Simulation summary

* CoRh3 (space group #221), -0.75% uniaxial deformation along [110]: DFT-PBEsol volume 12.8 Å³/atom
* CdO (space group #186): DFT-PBEsol volume 16.3 Å³/atom; vs experiment: CdO (Fm-3m): volume = 12.94 Å³/atom (diffraction)
* Ca2PtO4 (space group Cmmm): DFT (r2SCAN) volume 14.5 Å³/atom
* Ir10WV (space group #44): DFT-PBEsol volume 14.1 Å³/atom
* Fe4EuCaSi4 (space group #65): DFT (r2SCAN) (remark: doubtful: it relaxed to a cell whose proportions differ from the given one's by over 8%) volume 15.9 Å³/atom
* Ir4Fe11Mn (space group #221), (001) biaxial strain, ε = -1.6%: OFR2 volume 12.2 Å³/atom
* ordered Hf0.8Zr0.2Fe (space group #123): MACE-MPA-0 (machine-learned potential) volume 15.5 Å³/atom
* Ba3Cr2O8 (space group R-3m): DFT (LDA) volume 14.8 Å³/atom; vs experiment: volume = 15.74 Å³/atom (diffraction)
* C10H9N3 (space group #2), under 0.5 GPa: r²SCAN+D3(BJ) volume 9.3 Å³/atom; vs experiment: C10H9N3 (P-1) at ambient pressure: volume = 10.40 Å³/atom (200 K, diffraction)
* Au2InSb (space group P21/m), P21/m order with 60% unlike pairs: DFT-PBEsol volume 21.3 Å³/atom
* Mn2C (space group #194): revTPSS volume 8.6 Å³/atom
* TaHf2TiO8 (space group #21): DFT (r2SCAN) (remark: not the ground state) volume 13.3 Å³/atom